DFT (PBEsol) run on Al₂CaS₄ (space group Cccm) finished: frequency of the lowest Γ-point optical mode (negative values denote imaginary frequencies) = 75.29 cm-1, one-third of the trace of the high-frequency dielectric tensor = 5.226, Tr(κL)/3 at 300 K = 3.363 W/(m K), average κL at 300 K (isotopically pure) = 3.387 W/(m K), static refractive index n(0) averaged over directions = 2.286
DFT (PBEsol) run on Nb₄Ti₂C₃ (space group P3̄m1) finished: volume = 13.4 Å³ per atom
hybrid DFT (HSE06) run on scheelite LuNbO4 (space group I41/a) finished: formation energy per atom = -3.26 eV atom⁻¹
r2SCAN+D3(BJ) run on hexagonal GaS, initially P63/mmc (remark: doubtful: two programs disagree under rev-vdW-DF2) finished: κL,c(300 K) = 1.833 W/(m K); vs experimental value: thermal conductivity 10 W/(m K) (single crystal, in the basal plane, 295 K, steady-state heat flow)